Calculated properties

ZnBeGe2N4 (I-4), at a pressure of 1.5 GPa by HISS+SOC → calculated min. direct gap 4.764 eV
CdSiN2 (I-42d), biaxially strained by -1.2% in the (001) plane by HSE06 → calculated min. direct gap 3.680 eV, strain energy 2.429 meV atom⁻¹, average in-plane normal stress (+ tensile, − compressive) -2.803 GPa
Zr2N2Se (P6_3/mmc) by mBJ → calculated min. direct gap 2.156 eV
ordered In0.5Al0.5N (Pmn2_1), +1.6% uniaxial strain parallel to [010] by r2SCAN+D3(BJ) → calculated min. direct gap 1.404 eV; vs expt.: In0.5Al0.5N (alloy, wurtzite, P63mc): optical gap 2.56 eV (film, sputtered on sapphire, degenerate n-type 10^20-10^21 cm-3, Burstein-Moss shifted)
ordered K0.75Rb0.25Br (Cmmm) by HSE06 → calculated min. direct gap 5.418 eV
Mg4ZnO5 (I4/mmm), +2.4% biaxial strain in the (001) plane, other dimensions held by r²SCAN → calculated min. direct gap 4.136 eV
ordered AlTe0.25Se0.25S0.5 (R3m) by HSE06+D3(BJ) → calculated min. direct gap 2.052 eV, harmonic mean of the directional hole effective masses 0.298 m₀, arithmetic mean of the Voigt and Reuss shear moduli 22.31 GPa, Hill-averaged Young's modulus 55.74 GPa, single-crystal elastic constant C11 106.5 GPa, single-crystal elastic constant C12 27.96 GPa
CsVOBrCl3 (P1), +1% biaxial strain in the (100) plane by N12-SX → calculated min. direct gap 2.223 eV
ordered Mg0.4Zn0.6S (R3m), +1.12% shear, axes [1-100] and [11-20] by AM05 → calculated min. direct gap 2.290 eV
ordered Ge0.5Si0.5O2 (I-4) by TASK → calculated min. direct gap 7.224 eV
WPtBaO6 (P312) by mBJ → calculated min. direct gap 2.661 eV
M-YTaO4 (C2/c), +1% uniaxial strain along [100] by HSE06 → calculated min. direct gap 5.931 eV, strain energy 0.802 meV atom⁻¹, axial stress under uniaxial loading (tensile positive) 2.054 GPa; vs expt.: unstrained YTaO4 (C2/c): optical gap 5.0 eV (single crystal, absorption edge from Tauc plots of polarized transmittance)